Sc5IrNi4 in P4/mmm was studied in MACE-MPA-0 (machine-learned potential), where its E_form equals -0.61 eV per atom.
Within hybrid DFT (HSE06), Zr4RuOs3Fe4Sn4 in P-43m is found to have an E_form of -0.19 eV per atom.
Within DFT (r2SCAN), FeCo5Ni2 in I4/mmm is found to have an E_form of -0.01 eV per atom.
Within hybrid DFT (HSE06), Cs2LiFeCl6 in Fm-3m (remark: not the ground state) is found to have an E_form of -1.72 eV per atom.
Experimentally, AgTl3Te2 (P21/c) has a formation enthalpy of -147.3 kJ/mol (298 K, EMF). Within r2SCAN+rVV10, AgTl3Te2 in P21/c is found to have an E_form of -0.29 eV per atom.
Y2Sc3GaN6 in C2/m was studied in r2SCAN+SOC, where its E_form equals -1.68 eV per atom.
Within DFT (PBEsol), Ti3CuAg2S8 in R-3m is found to have an E_form of -0.89 eV per atom.
Within hybrid DFT (HSE06), HgTl2SnI4 in C2/m is found to have an E_form of -0.62 eV per atom.
Within DFT (r2SCAN), RbLiSnF6 in P312 is found to have an E_form of -2.97 eV per atom.
Cu2ZnBr4 in P-42m was studied in hybrid DFT (HSE06), where its E_form equals -0.79 eV per atom.
Within DFT (LDA), VWMo2Si8 in Cmm2 (remark: doubtful: it includes the strain energy of another functional's geometry) is found to have an E_form of -0.52 eV per atom.
Within rev-vdW-DF2, Ti2Rh3Cu in P-3m1 (remark: doubtful: it includes the strain energy of another functional's geometry) is found to have an E_form of -0.67 eV per atom.